DFT results

r2SCAN+D3(BJ) gives thiourea (CH4N2S) [Pnma, no. 62] a b of 8.436 angstrom, a unit-cell parameter c of 5.369 angstrom, a theoretical density of 1.512 g/cm3, a mean nearest-neighbour (NN) spacing of 1.141 angstrom, a minimum distance from N to its nearest neighbors of 1.012 angstrom and a first-shell N bond distance (max.) of 1.018 angstrom. As measured, it has a = 7.657, b = 8.588, c = 5.485 Å (diffraction, on the paper's own axes). PET-OMat-S (machine-learned potential) predicts that triclinic Ge2Bi2Te5 [P1, no. 1] (P1 site ordering, fraction of unlike pairs = 61%) has a shear sound speed (polycrystalline) of 1.421 km s⁻¹ and a Θ_D (elastic) of 144.5 K. DFT (PBEsol) gives C-type Lu2Si2O7 a m_h* (harmonic average over directions) of 2.732 mₑ. vdW-DF gives tetragonal ZrIr2Au [P4/mmm, no. 123] (-2% strain applied along the [001] axis) an average DOS within approximately ±0.2 eV of the Fermi level of 0.747 states/eV per atom and a mean Fermi speed of 3.512 10⁵ m/s. r2SCAN+D3(BJ) gives monoclinic HfZrTiSe6 [Cm, no. 8] a mean Se-site bond distance (CN = 3) of 2.635 angstrom. HSE12s gives tetragonal URh2Ge2 [I4/mmm, no. 139] (+1.6% strain applied along the [100] axis) a magnetic moment of 0.0 μ_B/atom. hybrid DFT (HSE06) predicts that Zr3TiPd12 [P-3m1] has a computed bandgap energy of 0.0 eV. hybrid DFT (HSE06) predicts that Rb2TeCl4Br2 [I4/mmm] has a computed minimum direct band gap of 3.324 eV and a m_h* (harmonic average over directions) of 1.356 mₑ. PET-OMat-S (machine-learned potential) predicts that rhombohedral Zn3InFeO6 [R3m, no. 160] has a lowest zone-centre optic mode frequency (negative when imaginary) of 55.20 1/cm. DFT-LDA predicts that CePt2Al3 [P6/mmm] has a volume of 17 Å³ per atom. DFT (PBEsol) gives In3AlP2Sb2 [P3m1] (-0.5% biaxial strain in the (10-10) plane) a total energy per atom referenced to zero strain of 0.397 meV/atom and a mean biaxial stress (tension positive) of -0.478 GPa. DFT (PBEsol) gives tetragonal Lu2SnO [P4/nmm, no. 129] an average DOS within approximately ±0.2 eV of the Fermi level of 0.174 states/eV per atom. rev-vdW-DF2 gives ScSiSe3 [Cmc21] an average DOS within approximately ±0.2 eV of the Fermi level of 0.214 states/eV per atom. DFT (r2SCAN) gives cubic NbCo3 [Fm-3m, no. 225] (in the unit cell of NbCu3) a mean nearest-neighbour (NN) spacing of 2.574 angstrom and a mean Co-site bond distance (CN = 8) of 2.574 angstrom. TM gives InPbSb [P63mc] (+3% biaxial strain in the (0001) plane, other dimensions held) a total energy per atom referenced to zero strain of 13.98 meV/atom and a mean biaxial stress (tension positive) of 2.249 GPa. DFT (PBEsol) gives IrNi7 [Fm-3m] a magnetic moment of 0.5 μ_B/atom. DFT (PBEsol) predicts that B2 WMo ((001) in-plane biaxial strain of +2%) has a lowest zone-centre optic mode frequency (negative when imaginary) of 175.1 1/cm. PET-OMAD-S (machine-learned potential) gives tetragonal SrCaCu4O4 [I-4m2, no. 119] a volume of 14 Å³ per atom. DFT (r2SCAN) gives tetragonal Pt4NiAg [P4/mmm, no. 123] (AFM stacking of FM (001) layers) a magnetic moment of 0.0 μ_B/atom. hybrid DFT (HSE06) predicts that orthorhombic GaAl3P2As2 [Amm2, no. 38] ((010) in-plane biaxial strain of -2.4%) has a unit-cell parameter a of 3.850 angstrom, a b of 8.008 angstrom, a unit-cell parameter c of 10.88 angstrom, a theoretical density of 3.587 g/cm3, a mean nearest-neighbour (NN) spacing of 2.370 angstrom and a minimum distance from Ga to its nearest neighbors of 2.353 angstrom. DFT (PBEsol) predicts that tetragonal HfAuMn [I4mm, no. 107] (remark: not the ground state) has a theoretical density of 14.14 g/cm3, a mean nearest-neighbour (NN) spacing of 2.781 angstrom, a unit-cell parameter a of 3.340 angstrom, a unit-cell parameter c of 9.064 angstrom and a mean Au-site bond distance (CN = 14) of 2.991 angstrom. hybrid DFT (HSE06) gives hexagonal SiSn [P63mc, no. 186] a computed bandgap energy of 1.0 eV. PET-OMat-S (machine-learned potential) gives orthorhombic CaLaIrZn [Amm2, no. 38] a lowest zone-centre optic mode frequency (negative when imaginary) of 75.35 1/cm. DFT (PBEsol) predicts that rhombohedral TiMoRuCo3 [R3m, no. 160] has a computed bandgap energy of 0.0 eV.